W4Ag (I4/m, #87) was studied in rSCAN, where its D(E) averaged from about 0.2 eV below to about 0.2 eV above E_F equals 0.741 states/eV per atom.
Within PBE, IrNi2Cu2 (I4/mmm, #139) is found to have a net spin moment of 0.22 μB per atom.
MoSeTe (P-6m2, #187) (ε_biax = -1.5% in the (0001) plane) was studied in PBE+D3(BJ), where its length of lattice vector a equals 3.333 angstrom, its unit-cell edge length c equals 13.29 angstrom, its ρ_calc equals 7.856 g cm⁻³, its mean nearest-neighbour distance equals 2.616 angstrom, its smallest first-neighbour distance of selenium equals 2.539 angstrom and its longest Se bond length in the first coordination shell equals 2.539 angstrom.
Within PBE, Fe5Ni (Cmmm, #65) (applied [100]–[010] shear of +4.5%) is found to have a mean nearest-neighbour distance of 2.465 angstrom, a smallest first-neighbour distance of iron of 2.460 angstrom and a longest Fe bond length in the first coordination shell of 2.487 angstrom.
CaCr4S8 (R-3m, #166) (ferromagnetic configuration) was studied in LDA, where its E_form equals -1.00 eV/atom.
Within r²SCAN, spinel FeCr2S4 (Fd-3m) is found to have a calculated energy band gap of 0.00 eV.
Within PBEsol, In2Ga3N5 (C2, #5) is found to have an E_form of -0.35 eV/atom.
Measurements on PbZr0.5Ti0.5O3 (alloy, P4mm) find a refractive index of 2.54 (film, ellipsometry at 633 nm). Measurements on PbZr0.5Ti0.5O3 (perovskite, P4mm) find an electronic permittivity of 5.64 (film, spectroscopic ellipsometry). Within PBEsol, Pb2ZrTiO6 (PZT 50/50) (Amm2, #38) is found to have a wavenumber of the lowest-lying optical phonon at the Brillouin zone centre (negative if imaginary) of -57.55 cm-1, a mean clamped-ion dielectric constant of 6.674 and a n_∞ (orientational average) of 2.583.
K2PbO3 (potassium plumbate) (Cmcm, #63) was studied in HSE06, where its calculated energy band gap equals 2.62 eV.
Hg2SSe (Amm2, #38) was studied in LDA, where its D(E) averaged from about 0.2 eV below to about 0.2 eV above E_F equals 0.414 states/eV per atom and its average Fermi velocity equals 5.401 10⁵ m/s.
Within PBE, HfZrSe4 (P4/nbm, #125) (remark: doubtful) is found to have a directional harmonic mean hole mass ⟨1/m_h*⟩⁻¹ of 0.199 m_0.
ZrBr4 (zirconium tetrabromide) (P2/c, #13) (ε_biax = -1.5% in the (001) plane) was studied in rev-vdW-DF2, where its volume per atom equals 31.7 Å³/atom.
TiO2 (P6222) (+1% biaxial strain in the (10-10) plane) was studied in PET-OMat-S (machine-learned potential), where its strain energy per atom equals 0.987 meV/atom and its average in-plane stress (tensile positive) equals 0.824 GPa.
Within PBEsol, In3AlP3As (P3m1, #156) (remark: doubtful: the k-mesh, or the interpolation on it, may be too coarse) is found to have a mean clamped-ion dielectric constant of 11.29.
Within r²SCAN, Sc2InN3 (P-3m1, #164) (-1% [0001] uniaxial strain) (remark: doubtful) is found to have a directional harmonic mean hole mass ⟨1/m_h*⟩⁻¹ of 0.414 m_0.
CrMoN2 (Cm, #8) was studied in WC (remark: doubtful: it includes the strain energy of another functional's geometry), where its E_form equals -0.59 eV/atom.
Within PBE, TiMo5N6 (C2/m, #12) is found to have a volume per atom of 10.1 Å³/atom.
Within LDA, AgSbI4 (P3m1, #156) is found to have an E_form of -0.46 eV/atom.
NiAg (P4/mmm) was studied in r²SCAN, where its E_form equals 0.35 eV/atom.
Within revTPSS, ZrS2 (zirconium disulfide) (Fm-3m, #225) (remark: doubtful) is found to have a D(E) averaged from about 0.2 eV below to about 0.2 eV above E_F of 0.142 states/eV per atom.
HfZr (P-6m2, #187) was studied in PBEsol, where its D(E) averaged from about 0.2 eV below to about 0.2 eV above E_F equals 0.974 states/eV per atom and its average Fermi velocity equals 3.221 10⁵ m/s.
NaLi3H4 (Pmmm, #47) (biaxially strained by +1.5% in the (100) plane, cell otherwise fixed) was studied in mBJ, where its conduction-band effective mass equals 0.54 m_0.
Sn3S2Se (P-3m1, #164) was studied in PBEsol, where its ρ_calc equals 5.631 g cm⁻³, its mean nearest-neighbour distance equals 2.892 angstrom, its length of lattice vector a equals 4.112 angstrom, its unit-cell edge length c equals 10.05 angstrom and its ⟨d⟩ from the Sn site to its 6 NNs equals 2.906 angstrom.
Within PBE+D3(BJ), Sn5MgO6 (P4mm) is found to have a directional harmonic mean hole mass ⟨1/m_h*⟩⁻¹ of 1.402 m_0.
Within PBE, Ba2CuCr2P4 (Ibam) is found to have a largest local magnetic moment (spin contribution) of 0.000 μ_B.
Within PBEsol, AlGe2TaO6 (Fm-3m, #225) (pressure: 2.5 GPa) is found to have a volume per atom of 11.1 Å³/atom.
Cd4CuGaO6 (P2/m, #10) (pressure: 3 GPa) was studied in PET-OMat-S (machine-learned potential), where its volume per atom equals 12.5 Å³/atom.
Nb2CIn MAX phase (P63/mmc, #194) was studied in r²SCAN, where its wavenumber of the lowest-lying optical phonon at the Brillouin zone centre (negative if imaginary) equals 67.63 cm-1.
In2NSb (R3m) (+1.5% uniaxial strain along [11-20], other dimensions held) was studied in PBE (remark: doubtful), where its average Fermi velocity equals 4.835 10⁵ m/s.
Within PBE, a sheet of HfZrTaSe6 (biaxially strained in plane by -0.75%) is found to have a D(E) averaged from about 0.2 eV below to about 0.2 eV above E_F of 0.303 states/eV per atom.
NaSbS2 (sodium antimony disulfide) (R-3m, #166) was studied in PBE, where its bulk modulus K equals 43 GPa.
TaCu (P4/mmm, #123) was studied in PBE, where its wavenumber of the lowest-lying optical phonon at the Brillouin zone centre (negative if imaginary) equals 155.7 cm-1.